Calculated properties

Task: estimate the PBEsol result for InLaLi2O4 in I-42m.
Answer: formation enthalpy -2.28 eV atom⁻¹

In experiments on ReO3 (Pm-3m), the volume is 13.02 Å³/atom (diffraction).
Task: estimate the PBEsol result for cubic ReO3 in Pm-3m.
Answer: cell volume per atom 13.1 Å^3/atom

Q: What does HSE06 give for Cd2AgZn in P4mm?
A: The DOS near E_F (about ±0.2 eV) is 0.225 states/eV per atom and the mean Fermi velocity ⟨v_F⟩ is 13.56 10⁵ m/s.

Q: What does r²SCAN+D3(BJ)-ATM give for Sr2LiNa3O4 in Cm (+2% biaxial strain in the (100) plane, other dimensions held)?
A: The ε_∞ (isotropic average) is 3.119 and the directionally averaged long-wavelength refractive index is 1.766.